Cs3K2Cl5 (No. 123), (110) slab, 11.5 Å slab
functional: PBE
electron affinity: 1.15 eV

InAlSb2 (P3m1), neutral Al-on-Sb antisite (site 6 of 6), 36-atom cell, from the pure elements
functional: PBE
remark: doubtful: it includes the strain energy of another functional's geometry
ΔEf: 1.90 eV

BaAg2SnS4 (No. 23)
functional: HSEsol
theoretical minimum vertical band gap: 1.857 eV

zinc-blende AlP
functional: r2SCAN
atomic volume: 20.6 Å^3/atom

ZrTiO4 (No. 7)
functional: LDA
theoretical minimum vertical band gap: 3.033 eV
experiment: ZrTiO4 (alloy, Pbcn): band gap = 3.65 eV (diffuse reflectance at room temperature)

InGaAl3As5 (No. 44)
functional: PET-OMAD-S (machine-learned potential)
heat of formation: -0.35 eV/atom

InScNP (No. 160), neutral vacant P site, 28-atom simulation cell
functional: PBEsol
total magnetization of the cell: 0.973 Bohr magnetons
highest spin moment of any atom: 0.160 Bohr magnetons

γ-ZnCl2, freestanding sheet, 5-layer
functional: HSE06@PBE
theoretical bandgap: 5.34 eV

NbMoAs2 (No. 164), neutral As antisite on the Nb site (site 2 of 2), 32-atom simulation cell
functional: TPSS
near-Fermi-level density of states (DOS, window half-width ≈ 0.4 eV): 0.476 states/eV per atom

Ba3AlAs3 (Cmce), Sr substituting for Ba (7-fold site), 1 in 12
functional: PBEsol
energy of substitution: 0.12 eV

SnPtS2Se2 (P3m1), Bi substituting for Pt (site 2 of 2), 25% Bi
functional: r2SCAN
remark: doubtful
total magnetization of the cell: 0.262 Bohr magnetons
highest spin moment of any atom: 0.075 Bohr magnetons

MnNiAl (No. 194)
functional: SevenNet-l3i5 (machine-learned potential)
atomic volume: 12.3 Å^3/atom